PET-MAD-S 1.6 (machine-learned potential) run on Ni2PAs (space group Amm2) finished: volume = 13.2 Å³ per atom
PBE+D3(BJ) run on SnPtS4 (space group P2/m) finished: hole mass (harmonic mean over directions) = 0.503 m_e, shear modulus (Hill average) = 30.30 GPa, Young's modulus (Hill average) = 74.34 GPa, Poisson's ratio (Hill average) = 0.227
DFT (PBE) run on SrCdO2 (space group R-3m), on the lattice of SrCaO2 finished: shear modulus (Hill average) = 19.22 GPa, Young's modulus (Hill average) = 53.67 GPa, elastic constant C11 = 141.6 GPa, elastic constant C12 = 76.18 GPa, elastic constant C13 = 46.79 GPa
PET-OMat-S (machine-learned potential) run on Hf2ZrMoN4 (space group P3m1), (0001) plane strained biaxially by -1% finished: volume = 11.6 Å³ per atom
r2SCAN meta-GGA run on MnCoPt (space group I4mm) finished: density of states within about 0.4 eV of the Fermi level = 0.816 states/eV per atom, largest spin moment on one atom = 3.462 μB
RPBE run on Zn3InGaO6 (space group R3m), +3.6% uniaxial strain along [1-100] finished: calculated band gap = 1.29 eV [experiment: Zn3InGaO6 (amorphous): optical gap = 2.95 eV (298 K, nominal target composition, film Zn content differs, Tauc plot)]
DFT (PBE) run on Al2SbAs (space group P3m1) (remark: doubtful: the gap is so narrow that the bands may be inverted) finished: hole mass (harmonic mean over directions) = 0.207 m_e
PBE+D3(BJ) run on SnSSe (space group P63mc) (remark: doubtful) finished: static dielectric constant = 18.2
vdW-DF2 run on NaNbO3 (space group R3c), under uniaxial strain of +1.5% in the [0001] direction finished: calculated band gap = 2.78 eV [experiment: unstrained NaNbO3 (Pbcm): band gap = 3.78 eV (295 K, spectroscopic ellipsometry)]
DFT (PBEsol) run on KHg2 (space group Imma), -1.2% uniaxial strain along [100] finished: calculated band gap = 0.00 eV [experiment: unstrained KHg2 (Imma): band gap = 0 eV (a metal, no gap)]
r2SCAN meta-GGA run on Pb2ZrSnO6 (space group P4/mmm) finished: formation energy = -2.20 eV per atom
DFT (PBEsol) run on HgTe (space group P63/mmc) finished: density = 9.876 g/cm³, mean distance to the nearest neighbour = 3.025 Å, lattice constant a = 4.173 Å, lattice constant c = 7.317 Å, shortest distance from Hg to another atom = 3.025 Å [experiment: HgTe (F-43m): density = 8.079 g/cm³ (single crystal, 290 K)]
PET-OMAD-S (machine-learned potential) run on In2NAs (space group P3m1), -1.5% biaxial strain in the (10-10) plane finished: volume = 21.0 Å³ per atom
rev-vdW-DF2 run on WNbTe4 (space group P-6m2) finished: bulk modulus = 40 GPa
DFT (PBEsol) run on zincblende InP, (001) plane strained biaxially by -1% (remark: without LO-TO splitting) finished: highest zone-center phonon frequency = 304 cm⁻¹ [experiment: unstrained InP (zinc blende, F-43m): highest zone-centre phonon = 305 cm⁻¹ (single crystal, 300 K, Raman scattering)]
DFT (PBEsol) run on KZn4As3 (space group P4/mmm) finished: elastic constant C44 = 10.29 GPa, Poisson's ratio (Hill average) = 0.299, longitudinal speed of sound in a polycrystal = 3.395 km/s, transverse speed of sound in a polycrystal = 1.819 km/s, elastic Debye temperature = 218.3 K
rigid-ion Morse (force field) run on Ba3ZrTi2O9 (space group Amm2) (remark: doubtful) finished: volume = 13.5 Å³ per atom
PBE+D4 run on Sb2S3, free-standing 2D crystal, uniaxial strain εxx = -0.8%, x ∥ shortest lattice vector finished: electron affinity = 4.94 eV
Stillinger-Weber (force field) run on Cd2SSe (space group P3m1), -1.5% biaxial strain in the (0001) plane finished: lowest optical phonon at the zone centre (negative if imaginary) = 85.13 cm⁻¹
optB88-vdW run on Nb2AsP (space group Imm2) (remark: doubtful) finished: density of states within about 0.2 eV of the Fermi level = 0.184 states/eV per atom, mean Fermi velocity = 3.028 10⁵ m/s
vdW-DF-cx run on GaVAs2I2 (space group Cm) finished: calculated band gap = 0.00 eV
GFN1-xTB (tight binding) run on GeSi7 (space group I-42m) finished: elastic constant C13 = 59.87 GPa, elastic constant C33 = 125.7 GPa, elastic constant C44 = 55.26 GPa, Poisson's ratio (Hill average) = 0.268, Vickers hardness (empirical estimate) = 6.793 GPa, longitudinal speed of sound in a polycrystal = 7.520 km/s
SevenNet-0 (machine-learned potential) run on PtIrNi2Si4 (space group Pm) finished: volume = 13.6 Å³ per atom
DFT (PBE) run on ordered Mg0.5Zn0.5O (space group P-6m2) finished: elastic constant C33 = 190.1 GPa, elastic constant C44 = 81.88 GPa